Simulation summary

WC run on pyrite-type PdSb2 (remark: doubtful: it includes the strain energy of another functional's geometry) finished: heat of formation = -0.4 eV per atom
PET-OMat-S (machine-learned potential) run on Hf2Zr2CN3 (R3m) finished: heat of formation = -1.6 eV per atom
PBEsol run on BaLiTeF (P4/nmm) finished: heat of formation = -2.3 eV per atom
r2SCAN+SOC run on TaNbN (P3m1) (remark: doubtful: it includes the strain energy of another functional's geometry) finished: heat of formation = -0.9 eV per atom
MACE-MPA-0 (machine-learned potential) run on LaYO3 (P-3m1) finished: heat of formation = -3.6 eV per atom
PBE+D2 run on NbOBrI (C2) (remark: doubtful: it includes the strain energy of another functional's geometry) finished: heat of formation = -1.6 eV per atom
PET-OMat-S (machine-learned potential) run on C54 TiSi2 (Fddd) finished: heat of formation = -0.6 eV per atom [experimental value: formation enthalpy -170.9 kJ/mol (powder, high-temperature calorimetry)]
r2SCAN run on erlichmanite (OsS2) (remark: doubtful) finished: heat of formation = -0.5 eV per atom [experimental value: formation enthalpy -147 kJ/mol, or -0.509 eV/atom]
r2SCAN run on Mg2SnZnO4 (Cmmm) finished: heat of formation = -1.9 eV per atom
r2SCAN run on ordered SrHf0.5Ti0.5O3 (I4/m) finished: heat of formation = -3.5 eV per atom
r2SCAN+rVV10 run on ordered BeBr1.5Cl0.5 (Cm) (remark: doubtful: it includes the strain energy of another functional's geometry) finished: heat of formation = -1.4 eV per atom
r2SCAN run on RuGe (Pm-3m) (remark: doubtful: it includes the strain energy of another functional's geometry) finished: heat of formation = -0.2 eV per atom
PBE run on PtCu4 (Immm) finished: heat of formation = -0.1 eV per atom
LDA run on TiSnS4 (C2/m) (remark: doubtful: it includes the strain energy of another functional's geometry) finished: heat of formation = -0.9 eV per atom
PET-OMat-S (machine-learned potential) run on MgCo6Si4Ge2 (P3m1) finished: heat of formation = -0.4 eV per atom
PBE run on Te2MoO9 (P-3m1) (remark: doubtful: it includes the strain energy of another functional's geometry) finished: heat of formation = -0.8 eV per atom
r2SCAN+D3(BJ) run on LaSO (Cmce) finished: heat of formation = -3.0 eV per atom
PBE run on CdFeCoSb2P6O24 (R3) finished: heat of formation = -1.8 eV per atom
PET-OMat-S (machine-learned potential) run on ZnSiCS (R3m) finished: heat of formation = -0.2 eV per atom
PBE run on TiAg (C2/m) finished: heat of formation = 0.1 eV per atom [experimental value: TiAg (P4/nmm): formation enthalpy -3.199 kJ/mol (powder, direct synthesis calorimetry)]
MACE-MPA-0+D3(BJ) (machine-learned potential) run on Au2WS4 (P-42m) finished: heat of formation = -0.2 eV per atom
PBEsol run on GaAl2AsSb2 (Imm2) finished: heat of formation = -0.2 eV per atom
PBEsol run on CrCl3, sheet finished: heat of formation = -1.2 eV per atom
PBE run on ordered Hf0.5Zr0.5TaSe4, 2D form finished: heat of formation = -1.0 eV per atom